Computed values

Calculations on AlNaTe2 (I4/mcm) with HSE06 yield a calculated bandgap energy of 2.02 eV.
With HSE06, we obtain for Zn2ZrO4 (C2/m) a calculated bandgap energy of 4.70 eV.
With HSE06, we obtain for Ge2Te3 (C2/c) a calculated bandgap energy of 1.51 eV.
With DD-RSH-CAM with spin-orbit coupling, we obtain for Pb3S4Sr (R-3m) a calculated bandgap energy of 1.07 eV.
Calculations on defect chalcopyrite Ga2Se4Zn with DD-RSH-CAM with spin-orbit coupling yield a calculated bandgap energy of 2.88 eV. Experimentally, it has a band gap of 2.2 eV (defect chalcopyrite, 298 K, approximate).
Calculations on SrIn2Se4 (Fddd) with HSE06 yield a calculated bandgap energy of 2.55 eV.
Calculations on N2V3 (P31m) with r2SCAN yield a calculated bandgap energy of 0.00 eV.
Calculations on BiGaO6Te (P312) with DD-RSH-CAM with spin-orbit coupling yield a calculated bandgap energy of 3.86 eV. As measured, it has a band gap of 3.49 eV (298 K, UV-vis diffuse reflectance).
Calculations on NbNi2Sn2Y (R3m) with HSE06 yield a calculated bandgap energy of 0.62 eV.
Calculations on ScAl3N4 (Amm2) with DD-RSH-CAM yield a calculated bandgap energy of 4.92 eV.
With G0W0 with spin-orbit coupling, we obtain for Bi2Ca4O9 (P-3c1) a calculated bandgap energy of 3.62 eV.
With HSE06, we obtain for N2NaTa (Fd-3m) a calculated bandgap energy of 0.95 eV.
With HSE06, we obtain for AlCNSi (Pca21) a calculated bandgap energy of 4.29 eV.
With HSE06, we obtain for AlCsS2 (C2/c) a calculated bandgap energy of 4.67 eV.
Calculations on NaSmTe2 (R-3m) with r2SCAN (remark: 4f levels left out) yield a calculated bandgap energy of 1.48 eV.
With r2SCAN+rVV10, we obtain for Hf3PSe3 (Pm-3m) a calculated bandgap energy of 0.00 eV.